DFT results

We ran r2SCAN+D4, harmonic on hexagonal GeTe (germanium monotelluride) (P63/mmc, no. 194) and found that its lowest Γ-point optical phonon frequency (r2SCAN, negative if imaginary) is -101 cm^-1, its r2SCAN frequency of the highest-lying Γ phonon before the LO-TO correction is 178 cm^-1, its lowest cell-doubling phonon frequency (r2SCAN, negative if imaginary) is -83 cm^-1, its frequency of the most unstable phonon mode from r2SCAN (negative, or 0 if all modes are stable) is -101 cm^-1 and its maximum phonon frequency (r2SCAN) is 185 cm^-1. As measured, GeTe (rhombohedral ferroelectric, R3m) has a highest zone-centre phonon of 127 cm⁻¹ (Raman scattering).
When hexagonal BaPa2O6 (P63/mmc, no. 194) is calculated with r2SCAN, harmonic, the lowest Γ-point optical phonon frequency (r2SCAN, negative if imaginary) is 37 cm^-1, the r2SCAN frequency of the highest-lying Γ phonon before the LO-TO correction is 733 cm^-1, the lowest cell-doubling phonon frequency (r2SCAN, negative if imaginary) is 23 cm^-1, the frequency of the most unstable phonon mode from r2SCAN (negative, or 0 if all modes are stable) is 0 cm^-1, the maximum phonon frequency (r2SCAN) is 733 cm^-1 and the mode-averaged phonon frequency ω_avg from the r2SCAN meta-GGA is 300 cm^-1.
When monoclinic B9O13Cl (P21, no. 4) is calculated with r2SCAN+rVV10, harmonic, the lowest Γ-point optical phonon frequency (r2SCAN, negative if imaginary) is 43 cm^-1, the r2SCAN frequency of the highest-lying Γ phonon before the LO-TO correction is 1537 cm^-1, the lowest cell-doubling phonon frequency (r2SCAN, negative if imaginary) is 12 cm^-1, the frequency of the most unstable phonon mode from r2SCAN (negative, or 0 if all modes are stable) is 0 cm^-1, the maximum phonon frequency (r2SCAN) is 1544 cm^-1 and the mode-averaged phonon frequency ω_avg from the r2SCAN meta-GGA is 702 cm^-1.
When cubic Rb2CuInCl6 (Fm-3m, no. 225) is calculated with r2SCAN+rVV10, harmonic, the lowest Γ-point optical phonon frequency (r2SCAN, negative if imaginary) is 7 cm^-1, the r2SCAN frequency of the highest-lying Γ phonon before the LO-TO correction is 289 cm^-1, the lowest cell-doubling phonon frequency (r2SCAN, negative if imaginary) is 14 cm^-1, the frequency of the most unstable phonon mode from r2SCAN (negative, or 0 if all modes are stable) is 0 cm^-1, the maximum phonon frequency (r2SCAN) is 304 cm^-1 and the mode-averaged phonon frequency ω_avg from the r2SCAN meta-GGA is 119 cm^-1.
We ran r2SCAN+rVV10, harmonic on trigonal Cs3Zn4Sb5O18 (P321, no. 150) (element: Cs) and found that its lowest Γ-point optical phonon frequency (r2SCAN, negative if imaginary) is 31 cm^-1, its r2SCAN frequency of the highest-lying Γ phonon before the LO-TO correction is 681 cm^-1, its lowest cell-doubling phonon frequency (r2SCAN, negative if imaginary) is 19 cm^-1, its frequency of the most unstable phonon mode from r2SCAN (negative, or 0 if all modes are stable) is 0 cm^-1, its maximum phonon frequency (r2SCAN) is 690 cm^-1 and its mode-averaged phonon frequency ω_avg from the r2SCAN meta-GGA is 337 cm^-1.
We ran r2SCAN, harmonic on rhombohedral Ba3Lu2O6 (R-3c, no. 167) (element: Lu) and found that its lowest Γ-point optical phonon frequency (r2SCAN, negative if imaginary) is 69 cm^-1, its r2SCAN frequency of the highest-lying Γ phonon before the LO-TO correction is 578 cm^-1, its lowest cell-doubling phonon frequency (r2SCAN, negative if imaginary) is 48 cm^-1, its frequency of the most unstable phonon mode from r2SCAN (negative, or 0 if all modes are stable) is 0 cm^-1, its maximum phonon frequency (r2SCAN) is 591 cm^-1 and its mode-averaged phonon frequency ω_avg from the r2SCAN meta-GGA is 234 cm^-1.
We ran r2SCAN+rVV10, harmonic on orthorhombic AgBiSeBr2 (Cmcm, no. 63) and found that its lowest Γ-point optical phonon frequency (r2SCAN, negative if imaginary) is -19 cm^-1, its r2SCAN frequency of the highest-lying Γ phonon before the LO-TO correction is 220 cm^-1, its lowest cell-doubling phonon frequency (r2SCAN, negative if imaginary) is -5 cm^-1, its frequency of the most unstable phonon mode from r2SCAN (negative, or 0 if all modes are stable) is -19 cm^-1 and its maximum phonon frequency (r2SCAN) is 220 cm^-1.
We ran r2SCAN, harmonic on rhombohedral Ti2SnB (R-3m, no. 166) and found that its lowest Γ-point optical phonon frequency (r2SCAN, negative if imaginary) is 63 cm^-1, its r2SCAN frequency of the highest-lying Γ phonon before the LO-TO correction is 824 cm^-1, its lowest cell-doubling phonon frequency (r2SCAN, negative if imaginary) is 38 cm^-1, its frequency of the most unstable phonon mode from r2SCAN (negative, or 0 if all modes are stable) is 0 cm^-1, its maximum phonon frequency (r2SCAN) is 824 cm^-1 and its mode-averaged phonon frequency ω_avg from the r2SCAN meta-GGA is 306 cm^-1.